Calculated properties

hybrid DFT (HSE06) predicts that a (10-10)-oriented surface of Ba3N8O6P6 [P-3, no. 147] (P termination above O, from the bulk band edges) has an EA of -0.3 eV.
hybrid DFT (HSE06) predicts that a tellurium vacancy defect in HgTe3Zn2 [Cc, no. 9] (site 4a at 0.14 0.09 0.39) has an E(0/2+) - E_VBM of 0.54 eV, an E_CBM - E(0/2+) of 0.89 eV, an E(2-/0) - E_VBM of 1.06 eV and an E_CBM - E(2-/0) of 0.38 eV.
r2SCAN with HSE06 band edges predicts that fluorine on the oxygen site in BaKO7Si2Y [P2_1/c, no. 14] (site 4e at 0.26 0.54 0.63) has a zero-phonon line for hole capture in charge state -1 of 5.03 eV, a Franck–Condon relaxation energy on hole trapping by the -1 charge state of 1.47 eV, a mean phonon energy E_ph for capture of a hole by the -1 charge state of 72 meV, a lower-bound estimate of the Huang–Rhys parameter S for hole trapping in charge state -1 of 20.5, a classical hole capture barrier from the configuration coordinate diagram (initial charge -1) of 2.15 eV and an E_em (radiative h⁺ capture, initial charge -1) of 3.56 eV.
r2SCAN with HSE06 band edges gives a copper-on-barium antisite defect in BaCu2S4Sn [P3_121, no. 152] (in the growth that favours it most) a ΔE_f(q = 0) with the Fermi energy at the VBM of 2.10 eV, a ΔE_f(q = -1) with the Fermi energy at the VBM of 2.17 eV, a ΔE_f(q = -2) with the Fermi energy at the VBM of 4.42 eV and a ΔE_f(q = -3) with the Fermi energy at the VBM of 5.44 eV.
r2SCAN+U predicts that O2V [Pnma, no. 62] has a volume of 15 Å³/atom. As measured, O2V (P21/c) has a volume of 9.79 Å³/atom (diffraction).
r2SCAN+rVV10 with HSE06 band edges gives H vacancy in C2H10N2O6P2Zn2 [P21/c] (site 4e at 0.14 0.58 0.93) (remark: further charges may be stable) an E(0/+) - E_VBM of 2.79 eV, an E_CBM - E(0/+) of 4.30 eV, an E(-/0) - E_VBM of 5.12 eV and an E_CBM - E(-/0) of 1.98 eV.
DFT (r2SCAN) predicts that a neutral phosphorus vacancy defect in MoNiP [P-62m, no. 189] (site 2d at 1/3 2/3 0.5, P-rich) has a ΔE_f without atomic relaxation of 3.16 eV and a net moment change of 0.0 Bohr magnetons.
hybrid DFT (HSE06) predicts that Ga on Al's site next to a vacancy of O in θ-Al2O3 [C2/m] (remark: Ga_Al–v_O(+2) has rearranged away from the named sites) has an E(0/2+) - E_VBM of 2.68 eV and an E_CBM - E(0/2+) of 3.89 eV.
r2SCAN+rVV10 with HSE06 band edges predicts that Al on Zn's site in Ag2ZnSnTe4 [I-4] (in the growth that favours it most) has a ΔE_f(q = +1) with the Fermi energy at the VBM of -0.06 eV and a ΔE_f(q = 0) with the Fermi energy at the VBM of 0.81 eV.
DFT (r2SCAN) gives a (001)-oriented surface of AgCa [Cmcm, no. 63] (AgCa termination above AgCa) a surface energy per unit area of 0.7 J/m2.
r2SCAN+U gives a (001)-oriented surface of Ni2O14P4Si [C2/c, no. 15] (O termination above O and P) a magnetization integrated within the sphere around each topmost Ni atom of 1.69 Bohr magnetons.
r2SCAN+rVV10 gives AgBi2FO3 [P2_1/m, no. 11] a hull distance of 50 meV/atom, an atomization energy per atom of 3.86 eV atom⁻¹, a calculated density of 8.77 g cm⁻³ and a formation energy E_f calculated with spin–orbit coupling (SOC) of -1.205 eV atom⁻¹.
DFT (r2SCAN) gives a (001)-oriented surface of Ga2IrSc3 [P4/mmm, no. 123] (Sc termination above Ir and, on the other side, Ga termination above Sc and Ga) a surface energy averaged over both terminations of 1.44 J/m2 and a mean surface stress (f_xx + f_yy)/2 (tension positive) of 0.9 N/m.
r2SCAN with HSE06 band edges predicts that H vacancy in MgMoO4·H2O [P-1] (site 2i at 0.42 0.91 0.81) has a number of singly occupied orbitals in the +2 charge state of 1, a number of singly occupied orbitals in the +1 charge state of 0.00, a number of singly occupied orbitals in the 0 charge state of 1 and a number of singly occupied orbitals in the -1 charge state of 0.00.
hybrid DFT (HSE06) predicts that S on O's site next to a vacancy of O in beta-Ga2O3 [C2/m] (remark: S_O–v_O(+6) may not be converged; the host may rearrange around S_O–v_O(+6); S_O(+4) may not be converged; the host may rearrange around S_O(+4)) has an E_bind (energy cost of separating the pair) for Fermi level at the host's own trapped hole's level of -1.87 eV.
r2SCAN with HSE06 band edges predicts that Al on Mg's site in rock-salt MgS [Fm-3m] (remark: further charges may be stable) has a number of singly occupied orbitals in the +1 charge state of 0.00 and a number of singly occupied orbitals in the 0 charge state of 1.
DFT (r2SCAN) predicts that a (001)-oriented surface of AgAlS4Zn2 [I-42m, no. 121] (a half-occupied layer of Zn termination above 2 S) has a surface relaxation Δz of the outer Zn atoms (relative to the slab center, outward positive) of -1.17 Å.
hybrid DFT (HSE06) gives boron on the aluminum site next to calcium on the aluminum site in wurtzite AlN an E(0/+) - E_VBM of 0.49 eV, an E_CBM - E(0/+) of 5.11 eV, an E(-/0) - E_VBM of 1.55 eV and an E_CBM - E(-/0) of 4.05 eV.
hybrid DFT (HSE06) gives In on Sn's site in SnSiSe3 [P21/c] (remark: further charges may be stable) an E(-/+) - E_VBM of 0.84 eV and an E_CBM - E(-/+) of 1.37 eV.
r2SCAN with HSE06 band edges gives a gallium vacancy defect in Al7GaN8 [Cm, no. 8] a number of singly occupied orbitals in the -2 charge state of 1 and a number of singly occupied orbitals in the -3 charge state of 0.00.
RPA+ on r2SCAN's orbitals predicts that gold interstitial migration in zinc blende AsGa (singly positive) has a barrier to long-range migration in 3D of 0.22 eV.
hybrid DFT (HSE06) gives the (11-20) surface of NaTb(SO4)2·H2O [P3121] (ending in 2 O over 2 O and 2 O, from the bulk band edges) (remark: 4f levels left out) an EA of 1.0 eV.
DFT (r2SCAN) gives a randomly substituted solid solution of AlP1−xAsx (x = 0.246) [F-43m, no. 216] a volume of 21 Å³/atom.
hybrid DFT (HSE06) gives selenium on the arsenic site in AsRuTa [F-43m, no. 216] an E(0/+) - E_VBM of 1.33 eV and an E_CBM - E(0/+) of 0.00 eV.